Calculated properties

Compound; Space group; System; Functional; Remark; Result; observed
CuPt7; Fm-3m; +1% uniaxial strain along [110], other dimensions held; GGA-PBEsol; -; "electronic density of states near the Fermi level (within about 0.2 eV) 1.222 states/eV per atom; E_strain 1.733 meV atom⁻¹; applied uniaxial stress (σ > 0 for tension) 3.737 GPa"; -
tetragonal Pb2HfTiO6; No. 99; +1% biaxial strain in the (001) plane; GGA-PBE; -; volume 13.9 A^3/atom; -
cubic SiGe7; No. 215; -2% biaxial strain in the (110) plane; GGA-PBEsol; without LO-TO splitting; highest phonon wavenumber at q = 0 (without LO–TO splitting) 401 1/cm; -
Pb2Sn2SeTe3; Pmmm; -; MACE-MPA-0 (machine-learned potential); -; formation energy from the elements -0.39 eV atom⁻¹; -
trigonal Bi5SbSe3Te3; No. 156; -; GFN1-xTB (tight binding); -; "Voigt–Reuss–Hill shear modulus 14.05 GPa; Young's modulus (Voigt–Reuss–Hill average) 39.30 GPa; elastic stiffness coefficient c11 85.42 GPa; elastic stiffness coefficient c12 54.59 GPa; elastic stiffness coefficient c13 56.25 GPa; elastic stiffness coefficient c33 78.07 GPa"; -
černýite (Cu2CdSnS4); -; +2.4% biaxial strain in the (001) plane; r2SCAN meta-GGA; -; strain perpendicular to the (001) plane -3.263 %; -
tetragonal CoNiAl4; No. 129; -; MACE-MPA-0 (machine-learned potential); -; bulk elastic modulus 108 GPa; -
rhombohedral Ba2PCl; No. 166; -1.6% uniaxial strain along [11-20]; PET-OMat-S (machine-learned potential); -; volume 36.1 A^3/atom; unstrained Ba2PCl (R-3m): volume 35.15 Å³/atom (diffraction)